VIrCo (No. 194), +0.75% (0001) biaxial strain by r2SCAN (remark: without LO-TO splitting) -> top optical phonon 288 cm⁻¹
ilmenite-type cadmium metagermanate by r2SCAN -> static permittivity 12.5
TiMo₆ (No. 166) by PBEsol -> lowest optical phonon at the zone centre (negative if imaginary) 174.5 cm⁻¹
SrMg₂H₆ (No. 162), -0.75% (112̄0) biaxial strain by LDA -> lowest optical phonon at the zone centre (negative if imaginary) -55.83 cm⁻¹
Bi₄O₂S₂TeSe (No. 8) by r2SCAN+D3(BJ) (remark: without LO-TO splitting) -> top optical phonon 544 cm⁻¹
K3OI (Pm-3m) by r2SCAN -> density 2.909 g/cm³, mean distance to the nearest neighbour 2.867 Å, lattice constant a 5.296 Å, mean distance from the K site to its 2 nearest neighbours 2.648 Å [experiment: a = 5.283 Å (diffraction)]
LaHgSbO (No. 129) by HSE06 (remark: without LO-TO splitting) -> top optical phonon 357 cm⁻¹
wurtzite zinc sulfide by PBEsol -> lowest optical phonon at the zone centre (negative if imaginary) 69.07 cm⁻¹, mean lattice thermal conductivity at 300 K 41.17 W/(m K), lattice thermal conductivity across the c axis at 300 K 40.58 W/(m K), lattice thermal conductivity along the c axis at 300 K 42.34 W/(m K), mean lattice thermal conductivity at 300 K with a single isotope of each element 47.04 W/(m K) [experiment: ZnS (F-43m): thermal conductivity 27 W/(m K) (m-ZnS grade); ZnS (wurtzite, P63mc): thermal conductivity 27 W/(m K) (in the basal plane)]
RbGaIn₂Cl₆ (No. 146) by PBEsol -> energy of formation -1.16 eV per atom
Y2AuO2 (I4/mmm) by LDA -> density of states within about 0.2 eV of the Fermi level 0.185 states/eV per atom
Nb₃Fe (No. 225), at the lattice parameters of Nb₃Ru by PBEsol -> computed band gap 0.00 eV
ordered In₀.₅Ga₀.₅As (No. 8), +0.75% (001) biaxial strain by HISS -> computed band gap 1.05 eV [experiment: In0.5Ga0.5As (alloy): band gap 0.8 eV (polycrystal, 100 K, direct, n = 5e16 to 2.5e18 cm-3, photoconductivity)]
Cu2SnS2Se (Imm2) by PBEsol -> lowest optical phonon at the zone centre (negative if imaginary) 62.41 cm⁻¹, mean lattice thermal conductivity at 300 K 5.978 W/(m K), mean lattice thermal conductivity at 300 K with a single isotope of each element 6.075 W/(m K)
Al₄BNSb₄ (No. 160) by HSE06 -> density of states within about 0.2 eV of the Fermi level 0.080 states/eV per atom
lithium boron nitride (No. 136), under an applied pressure of 5 GPa by HSE06 -> lowest optical phonon at the zone centre (negative if imaginary) 94.79 cm⁻¹
Ta₅Ru₃ (No. 65) by SCAN -> computed band gap 0.00 eV